Computed values

When Br substituting for O (next to 2 Ga and 1 Ta) in wolframite-type GaTaO4 (space group P2/c) (1 in 16) is calculated with r2SCAN+D3(BJ)-ATM (remark: doubtful: a missing or small moment may come from starting with too little spin, or none), the calculated widest gap near the Fermi level is 3.174 eV and the calculated gap between filled and empty levels is 0.000 eV. Experimentally, undoped GaTaO4 (P2/c) has a band gap of 4.61 eV (powder, diffuse reflectance).
When Cl at the I position (Cl_I) (site 1 of 2) in GaNa2I3 (space group C2/m) (1 in 15) is calculated with DFT-HSE06, the calculated widest gap near the Fermi level is 3.361 eV and the calculated gap between filled and empty levels is 3.361 eV.
When AgNCO (space group R-3) is calculated with TPSS, the calculated widest gap near the Fermi level is 3.062 eV and the calculated gap between filled and empty levels is 3.062 eV.
When AlIn2N3 (space group P3m1) is calculated with DFT-HSE06, the calculated widest gap near the Fermi level is 1.394 eV and the calculated gap between filled and empty levels is 1.394 eV.
When C at the N position (C_N) (next to 3 Sc and 3 Y) in InSc4YN6 (space group P-3m1) (1 in 18) is calculated with r2SCAN+D3(BJ), the calculated widest gap near the Fermi level is 0.502 eV and the calculated gap between filled and empty levels is 0.000 eV.
We ran DFT-r2SCAN on Cs at the K position (Cs_K) (site 2 of 2) in NaK2SbCl6 (space group R3) (1 in 8) and found that its calculated widest gap near the Fermi level is 3.598 eV and its calculated gap between filled and empty levels is 3.598 eV.
We ran DFT-HSE06 on a neutral Mg-site vacancy (V_Mg) in Co3CrMg2S8 (space group R-3m) (28-atom cell) (remark: not the ground state; doubtful: the moment doesn't fit the electron count, so bands are partly filled on this k-mesh) and found that its calculated widest gap near the Fermi level is 1.238 eV, its calculated gap between filled and empty levels is 0.000 eV, its net spin moment of the cell is 4.5 μB and its largest spin moment on one atom is 3.010 μB.
When Na at the Li position (Na_Li) in PbLiBr3 (space group P2_1/m) (1 in 6) is calculated with DFT-PBEsol (remark: doubtful: it relaxed to a cell whose proportions differ from the given one's by over 8%), the calculated widest gap near the Fermi level is 2.897 eV and the calculated gap between filled and empty levels is 2.897 eV.